With DFT-r2SCAN, we obtain for ZrSnO4 (space group Cmmm) a softest optical mode frequency at q = 0 (negative if unstable) of 124.0 cm⁻¹, a Tr(κ_L)/3 at 300 K of 29.49 W/mK and a direction-averaged lattice contribution to the thermal conductivity at 300 K with every element isotopically pure of 30.32 W/mK.
With DFT-PBEsol, we obtain for Zr2AlIn (space group Pmmm) a VRH Poisson's ratio of 0.289, a longitudinal wave velocity of the polycrystalline aggregate of 5.149 km/s, an aggregate shear-wave velocity V_S of 2.805 km/s and a θ_D from elastic constants of 342.9 K.
With DFT-r2SCAN, we obtain for tungsten phosphide (WP) (space group P6_3/mmc) (B4-type starting model) a calculated bandgap of 0.00 eV. Experiment gives WP (Pnma) a band gap of 0 eV (a metal, no gap).
Calculations on Ca3InN (space group Pm-3m) with vdW-DF3-opt1 (remark: without LO-TO splitting) yield a top zone-centre optical mode of 284 cm⁻¹.
With HSE06+BSE, we obtain for KNaHOCl (space group Pm) a binding energy of the first direct exciton of 1.265 eV, a lowest dipole-allowed exciton energy of 4.296 eV and an index of refraction at 589 nm (excitons included) of 1.699.
With DFT-PBEsol, we obtain for Pb2SeTe (space group P-3m1) a ΔH_f of -0.30 eV atom⁻¹.
Calculations on MgHg2ZnTe4 (space group Pmm2) (in the unit cell of CdHg2ZnTe4) with evGW0@r2SCAN yield a calculated lowest direct band-gap energy E_dir of 1.149 eV.
Calculations on Sn5SSe2Te2 (space group I4mm) (on the lattice of Pb5SSe2Te2) with DFT-HSE06 yield a ⟨d_NN⟩ of 2.833 Å and an average nearest-neighbor distance at the 6-coordinate Sn site of 3.172 Å.